Calculated properties

r2SCAN meta-GGA predicts that Se substituting for N in AlN (space group F-43m) (1 in 27) (remark: doubtful) has a net spin magnetic moment per cell of 0.335 μ_B and a largest local spin magnetic moment μ_spin of 0.002 μ_B.
MACE-MPA-0 (machine-learned potential) gives Se4TiZr (space group #65) an atomic volume of 25 Å³/atom. As measured, Se4TiZr (P2/m) has a volume of 23.13 Å³/atom (diffraction).
PET-MAD-S 1.6 (machine-learned potential) gives H4TiV2 (space group #88) a K0 of 145 GPa.
DFT (PBE) gives a neutral Te-on-Sb antisite in a sheet of BiSbSeTe2 (supercell of 20 atoms) a calculated largest energy gap near the Fermi level of 0.300 eV and a calculated gap between the highest occupied and lowest unoccupied levels of 0.000 eV.
DFT (PBE) predicts that the (010) surface of TaMo4 (space group Fmmm) (9.1 Å film) has a work function φ of 4.6 eV.
r2SCAN meta-GGA predicts that the (001) surface of tetragonal scheelite BiVO4 (space group I41/a) (5.8 Å film) has a nearest-neighbor distance averaged over all atoms of 1.816 Å and a vertical distance between the film's topmost and bottommost nuclei of 4.566 Å.
HSE06@PBE predicts that the (11-20) surface of Al2AsP (space group P3m1) (5.9 Å film) has a calculated min. direct gap of 1.861 eV.
DFT (PBEsol) predicts that the (11-20) surface of Au3AgIn (space group P3m1) (6.9 Å film) (remark: doubtful: it includes the strain energy of another functional's geometry) has a surface energy σ of 0.9 J m⁻².
rVV10 predicts that Ge2SbTe5Y (space group #156) has a formation energy of -0.5 eV atom⁻¹.
DFT-LDA gives Hg2SeTe4Zn3 (space group #44) a wavenumber of the lowest-lying optical phonon at the Brillouin zone centre (negative if imaginary) of 14.59 1/cm.
RPBE gives a neutral Ge vacancy in SnGeO4 (space group Cmmm) (24-atom cell, from the pure elements) (remark: doubtful: it includes the strain energy of another functional's geometry) a defect formation enthalpy ΔHf of 10.6 eV.
r2SCAN+rVV10 gives a substitutional N impurity at the O site in scheelite-type O4PbW (space group #88) (1 out of 16) (remark: doubtful: it includes the strain energy of another functional's geometry) a substitution energy of 5.0 eV.
r2SCAN+rVV10 gives a (0 0 1)-oriented surface of orthorhombic GeNi (space group #62) (11.5 Å slab) (remark: doubtful: it includes the strain energy of another functional's geometry) a surface energy σ of 1.8 J m⁻².
WC gives a (10-10)-oriented surface of wurtzite GaSb (space group #186) (14.9 Å slab) an E_vac − E_CBM of 4.0 eV. As measured, GaSb (zinc blende, F-43m) has an electron affinity of 4.06 eV.
HSEsol predicts that a (11-20)-oriented surface of CuPt-ordered AlAs2Ga (6.1 Å slab) has a calculated electronic band gap of 0.9 eV.
DFT (PBE) predicts that a (0 0 1)-oriented surface of α-HgNa (8.0 Å slab) has a N(E) within ~0.2 eV of EF of 0.397 states/eV per atom.
DFT (PBEsol) gives Ga2InK (space group #225) a formation energy of 0.0 eV atom⁻¹.
MACE-MPA-0 (machine-learned potential) predicts that MoN4Nb3 (space group #25) has a Voigt–Reuss–Hill shear modulus of 163.2 GPa, an E_Hill of 431.2 GPa and a ν_VRH of 0.321.
DFT-LDA gives a (1 0 0)-oriented surface of MgO3Si (space group #12) (20.7 Å slab) a calculated min. direct gap of 3.154 eV. In the lab, bulk MgO3Si (enstatite, Pbca) shows a band gap of 8.8 eV (300 K, normal-incidence specular reflectance).
DFT (PBE) predicts that a (0 0 1)-oriented surface of orthorhombic Co2P (13.1 Å slab) has a work function φ of 4.9 eV.
PBE0 predicts that a neutral Mo vacancy defect (next to 6 Se) in MoSSe (space group #187) (supercell of 24 atoms) (remark: doubtful) has a calculated largest energy gap near the Fermi level of 0.920 eV and a calculated gap between the highest occupied and lowest unoccupied levels of 0.920 eV. Measurements on MoSSe (P3m1) find a band gap of 1.96 eV (film, 1 layer, 13 K, scanning tunnelling spectroscopy).
DFT-LDA predicts that BaHfO6Sc2 (space group #26) has an effective mass of electrons of 1.30 mₑ.
r2SCAN meta-GGA predicts that AuCuSn2 (space group #149) has a N(E) within ~0.4 eV of EF of 0.334 states/eV per atom.
DFT (PBEsol) gives MnS (space group #225) (remark: not the ground state) a N(E) within ~0.4 eV of EF of 0.616 states/eV per atom, a degree of spin polarisation around EF of -18.44 % and a largest local spin magnetic moment μ_spin of 3.737 μ_B. In the lab, it shows an ordered moment of 4.54 μB (for Mn, at 4.2 K, by neutron diffraction).